Q: What does LDA (VWN) give for ZrMoS4 (P-6m2) (remark: doubtful)?
A: The density of states N(E) averaged over approximately EF ± 0.2 eV is 0.174 states/eV per atom.

Task: estimate the PBEsol result for ZrHfSi2 (Pmmm).
Answer: density of states N(E) averaged over approximately EF ± 0.2 eV 0.444 states/eV per atom and average vF 4.439 10⁵ m/s

Task: estimate the PW91 result for Ti2W3 (C2/m).
Answer: density of states N(E) averaged over approximately EF ± 0.2 eV 1.107 states/eV per atom

Task: estimate the PBEsol result for PtPdSi2 (Pmn21) (+1.6% isotropic strain within the (100) plane).
Answer: density of states N(E) averaged over approximately EF ± 0.2 eV 0.248 states/eV per atom, total energy per atom referenced to zero strain 4.752 meV atom⁻¹ and average in-plane stress (tensile positive) 3.178 GPa

Q: What does r²SCAN give for InGaPSb (R3m)?
A: The density of states N(E) averaged over approximately EF ± 0.2 eV is 0.114 states/eV per atom.

Q: What does PBE+D3(BJ) give for NbPtTe4 (P2/m)?
A: The density of states N(E) averaged over approximately EF ± 0.2 eV is 0.655 states/eV per atom.

Q: What does PBE+SOC give for a free-standing 2D crystal of WVS4?
A: The density of states N(E) averaged over approximately EF ± 0.2 eV is 0.505 states/eV per atom.

Task: estimate the PBEsol result for TiTaC2 (R-3m) (+2% [0001] uniaxial strain).
Answer: density of states N(E) averaged over approximately EF ± 0.2 eV 0.302 states/eV per atom, average vF 6.732 10⁵ m/s, total energy per atom referenced to zero strain 5.953 meV atom⁻¹ and uniaxial stress (tension positive) 9.262 GPa

In experiments on W (Im-3m), the plasma energy is 6.2 eV (295 K, Drude fit). In experiments on W (Im-3m), the product of resistivity and mean free path is 10.1 10⁻¹⁶ Ω m² (film, by Fuchs' model, Fuchs-Sondheimer fit of resistivity against thickness).
Q: What does r²SCAN give for bcc wolfram?
A: The density of states N(E) averaged over approximately EF ± 0.2 eV is 0.392 states/eV per atom, the average vF is 8.738 10⁵ m/s, the polarization-averaged intraband plasma energy is 7.652 eV and the ρ × λ (directional average) is 8.697 10⁻¹⁶ Ω m².

Task: estimate the optB86b-vdW result for Pt2Si3C3Sn2 (P3m1) (-2.4% isotropic strain within the (11-20) plane).
Answer: density of states N(E) averaged over approximately EF ± 0.2 eV 0.233 states/eV per atom

Q: What does r²SCAN give for NaCl-type indium monophosphide?
A: The density of states N(E) averaged over approximately EF ± 0.2 eV is 0.498 states/eV per atom and the average vF is 6.980 10⁵ m/s.

Task: estimate the LDA result for Lu2Pd2Sn (P4/mbm).
Answer: density of states N(E) averaged over approximately EF ± 0.2 eV 0.511 states/eV per atom

Task: estimate the LDA result for Ta3C2Si (P-3m1).
Answer: density of states N(E) averaged over approximately EF ± 0.2 eV 0.454 states/eV per atom

Task: estimate the PBE result for Hg3SeTe2 (P-3m1).
Answer: density of states N(E) averaged over approximately EF ± 0.2 eV 0.582 states/eV per atom

Q: What does rev-vdW-DF2 give for TaNbP2 (P3m1) (remark: doubtful)?
A: The density of states N(E) averaged over approximately EF ± 0.2 eV is 0.419 states/eV per atom.

When Co3Sn2S2 (R-3m) is measured, the ordered moment is 0.3 μB (rhombohedral shandite, for Co, earlier transport measurements as cited).
Q: What does LAK give for Co3Sn2S2 (R-3m)?
A: The density of states N(E) averaged over approximately EF ± 0.2 eV is 0.255 states/eV per atom, the spin polarisation near the Fermi level is 13.62 % and the maximum local spin moment is 1.141 μ_B.

Q: What does PBE give for Mg2CdPI2Cl (P4/mmm) (+2% [001] uniaxial strain)?
A: The density of states N(E) averaged over approximately EF ± 0.2 eV is 0.100 states/eV per atom, the total energy per atom referenced to zero strain is 1.908 meV atom⁻¹ and the uniaxial stress (tension positive) is 1.189 GPa.

Task: estimate the PBE result for Fe2CoPd3Ni2 (Amm2).
Answer: density of states N(E) averaged over approximately EF ± 0.2 eV 0.661 states/eV per atom, spin polarisation near the Fermi level -57.12 % and maximum local spin moment 3.024 μ_B

Task: estimate the r²SCAN result for cubic tantalum(IV) carbide.
Answer: density of states N(E) averaged over approximately EF ± 0.2 eV 0.305 states/eV per atom and average vF 9.982 10⁵ m/s

Task: estimate the SCAN result for RuAg (P-6m2).
Answer: density of states N(E) averaged over approximately EF ± 0.2 eV 0.757 states/eV per atom, spin polarisation near the Fermi level -4.45 % and maximum local spin moment 1.201 μ_B

Task: estimate the PBEsol result for CuBiTe2 (R3m).
Answer: density of states N(E) averaged over approximately EF ± 0.2 eV 0.392 states/eV per atom and average vF 4.250 10⁵ m/s

Task: estimate the PBEsol result for Y2Re4SiGeC2 (Amm2) (P = 12 GPa).
Answer: density of states N(E) averaged over approximately EF ± 0.2 eV 0.470 states/eV per atom

Task: estimate the optB88-vdW result for SiNbCN (R3m).
Answer: density of states N(E) averaged over approximately EF ± 0.2 eV 0.157 states/eV per atom and average vF 4.666 10⁵ m/s

Experimentally, unstrained Cr2Te3 (trigonal, Cr-deficient NiAs-type, P-31c) has an ordered moment of 2.6 μB (for Cr, neutron diffraction).
Q: What does PBEsol give for Cr2Te3 (dichromium tritelluride) (R-3) (+1% biaxial (11-20) strain at constant perpendicular cell length)?
A: The density of states N(E) averaged over approximately EF ± 0.2 eV is 0.315 states/eV per atom, the spin polarisation near the Fermi level is 79.96 %, the maximum local spin moment is 3.025 μ_B, the total energy per atom referenced to zero strain is 1.629 meV atom⁻¹ and the average in-plane stress (tensile positive) is 1.097 GPa.

Task: estimate the LDA result for GeSi2C2 (R3m) (at 0.5 GPa).
Answer: density of states N(E) averaged over approximately EF ± 0.2 eV 0.207 states/eV per atom

Q: What does rSCAN give for ZrW2MoN4 (P3m1)?
A: The density of states N(E) averaged over approximately EF ± 0.2 eV is 0.353 states/eV per atom.

Task: estimate the PBE+D3(BJ) result for MoVS3Se (P3m1) (-1.2% biaxial strain in the (0001) plane).
Answer: density of states N(E) averaged over approximately EF ± 0.2 eV 0.371 states/eV per atom, spin polarisation near the Fermi level -34.44 %, maximum local spin moment 0.640 μ_B, total energy per atom referenced to zero strain 3.954 meV atom⁻¹ and average in-plane stress (tensile positive) -2.984 GPa

Q: What does PBEsol give for Li2Fe2PAs (P4mm) (+3% isotropic strain within the (110) plane)?
A: The density of states N(E) averaged over approximately EF ± 0.2 eV is 0.573 states/eV per atom, the total energy per atom referenced to zero strain is 12.30 meV atom⁻¹ and the average in-plane stress (tensile positive) is 4.565 GPa.

Q: What does PBE give for TiMo3C4 (C2/m) (+0.5% isotropic strain within the (001) plane)?
A: The density of states N(E) averaged over approximately EF ± 0.2 eV is 0.433 states/eV per atom.

Q: What does PBE+D3 give for fcc elemental gallium?
A: The density of states N(E) averaged over approximately EF ± 0.2 eV is 0.379 states/eV per atom and the average vF is 16.37 10⁵ m/s.

Q: What does r²SCAN give for Ba2FeNbO6 (barium ferroniobate) (P4/mmm) (+1.2% [001] uniaxial strain) (remark: not the ground state)?
A: The density of states N(E) averaged over approximately EF ± 0.2 eV is 0.151 states/eV per atom, the spin polarisation near the Fermi level is -56.92 %, the maximum local spin moment is 3.791 μ_B, the total energy per atom referenced to zero strain is 0.940 meV atom⁻¹ and the uniaxial stress (tension positive) is 1.860 GPa.

Q: What does LDA (VWN) give for rock-salt titanium(III) nitride (-2% isotropic strain within the (110) plane)?
A: The density of states N(E) averaged over approximately EF ± 0.2 eV is 0.391 states/eV per atom and the average vF is 7.401 10⁵ m/s.